DFT results

Crystal; Space group; Case; Theory; Remark; Result; experiment
WTiO4; Cmmm; under +2.25% shear between [100] and [010]; r²SCAN; -; density of electronic states g(E) within roughly 0.2 eV on either side of the Fermi level 0.578 states/eV per atom; -
VOCl; P2/c; -; rev-vdW-DF2; -; net magnetic moment μ 0.0 μ_B/atom; -
face-centered cubic gold; -; -; r²SCAN; -; volume per atom 18 Å³/atom; volume 16.96 Å³/atom (diffraction)
TiNbRh4; F-43m; -; revPBE; -; density of electronic states g(E) within roughly 0.2 eV on either side of the Fermi level 1.551 states/eV per atom; -
HgZnSe2; R3m; -; PET-OMAD-S (machine-learned potential); without LO-TO splitting; ω_max(Γ) 208 cm-1; -
GaAl4P5; R3m; -; PET-OMat-S+D3(BJ) (machine-learned potential); without LO-TO splitting; ω_max(Γ) 481 cm-1; -
Pb4S2SeTe; Pm; -; r2SCAN+rVV10; -; E_form -0.6 eV per atom; -
MgCoO2; Cm; -; GGA-PBE; -; "shortest Co nearest-neighbour distance 1.952 angstrom; distance from cobalt to the furthest atom in its first coordination sphere 2.006 angstrom"; -
Sn3SSe2; P-3m1; pressure: 1.5 GPa; GGA-PBEsol; -; wavenumber of the lowest-lying optical phonon at the Brillouin zone centre (negative if imaginary) 57.59 cm-1; -
galena (PbS); Fm-3m; +0.5% biaxial strain in the (001) plane; GGA-PBE; -; "crystal density 7.263 g cm⁻³; average nearest-neighbor distance 3.000 angstrom; shortest S nearest-neighbour distance 3.000 angstrom; distance from sulfur to the furthest atom in its first coordination sphere 3.019 angstrom; ε⊥ (normal to the (001) plane) -0.132 %"; unstrained PbS (Fm-3m): density 7.5 g/cm³ (300 K)
LiCH3O3; Pna21; -1% biaxial strain in the (001) plane; HSE06@PBE; -; calculated direct gap Eg,dir 7.237 eV; -
ScHfCu2; P4/mmm; -; MACE-MPA-0 (machine-learned potential); -; wavenumber of the lowest-lying optical phonon at the Brillouin zone centre (negative if imaginary) 95.03 cm-1; -
VTiSi2; Cmmm; +1.5% [001] uniaxial strain; r²SCAN; -; calculated bandgap energy 0.0 eV; -
AlGaO3; Pnma; constrained to the ScGaO3 lattice; r2SCAN+rVV10; doubtful; orientationally averaged effective hole mass (harmonic average) 1.294 mₑ; -
CoMgCr4O8; F-43m; -; PET-OMat-S (machine-learned potential); not the ground state; volume per atom 11 Å³/atom; -
Mg2LaTe3F; P-6m2; biaxial ε∥ = +1.6%, (0001) plane; GGA-PBEsol; -; "unit-cell parameter a 4.290 angstrom; c-axis lattice parameter 11.11 angstrom; crystal density 5.529 g cm⁻³; average nearest-neighbor distance 2.823 angstrom; shortest Mg nearest-neighbour distance 2.953 angstrom; distance from magnesium to the furthest atom in its first coordination sphere 2.996 angstrom"; -
sulvanite-type copper tantalum selenide; -; +0.8% [111] uniaxial strain; r²SCAN; -; average electron effective mass 1.06 mₑ; -
CaTiMn4Si4; C2/m; -; PET-OMat-S (machine-learned potential); without LO-TO splitting; ω_max(Γ) 460 cm-1; -
MnP-type NiSi; Pnma; +0.8% biaxial strain in the (001) plane; CHGNet 0.3.0 (machine-learned potential); -; volume per atom 12 Å³/atom; unstrained NiSi (Pnma): volume 12.10 Å³/atom (diffraction)
ScTeCl; -; sheet, -1% uniaxial strain along a shortest lattice vector; r²SCAN; doubtful; lattice constant b 6.253 angstrom; -
pyrochlore lanthanum dititanate; Fd-3m; -; LDA; -; average electron effective mass 0.88 mₑ; -
MnHg2Ga2; Fmmm; on the lattice of MnHg2Sn2; GGA-PBE; -; "density of electronic states g(E) within roughly 0.2 eV on either side of the Fermi level 0.425 states/eV per atom; spin polarization ratio near the Fermi energy -48.59 %; maximum site-projected spin moment 1.872 μ_B"; -
Pd3AuCu4; Pmm2; -3% uniaxial strain along [001]; r²SCAN; -; calculated bandgap energy 0.0 eV; -
Sn3S5Se; P3m1; pressure: 1 GPa; LDA; -; volume per atom 21 Å³/atom; -
CaC2-type barium peroxide; -; under uniaxial strain of +3% in the [110] direction, other dimensions fixed; r²SCAN; -; "orientationally averaged effective hole mass (harmonic average) 2.760 mₑ; energy relative to the unstrained structure 6.375 meV atom⁻¹; stress along the uniaxial loading direction (positive for tension) 3.845 GPa"; -
Ca6CoPdTi2O12; R32; -; GGA-PBEsol; doubtful: a missing or small moment may come from starting with too little spin, or none; E_form -2.6 eV per atom; -
ZrSnSe4; Cmmm; at 4.5 GPa; r²SCAN; -; volume per atom 25 Å³/atom; -
ScTaNb2Mn2; Imm2; -; GGA-PBEsol; -; distance from tantalum to the furthest atom in its first coordination sphere 3.163 angstrom; -
Sr2LuMn3O7; Pmmm; -; r²SCAN; -; maximum site-projected spin moment 4.090 μ_B; -
Ba2ZrTiO6; P4/mmm; pressure: 6 GPa; r²SCAN; doubtful; orientationally averaged effective hole mass (harmonic average) 1.165 mₑ; -
K3NaTe2O6; P-3; biaxial ε∥ = -3.6%, (0001) plane; PBE+D3(BJ); -; calculated bandgap energy 3.4 eV; -
Al3AsBi2; P3m1; -; PBEsol+D3(BJ); -; E_form 0.1 eV per atom; -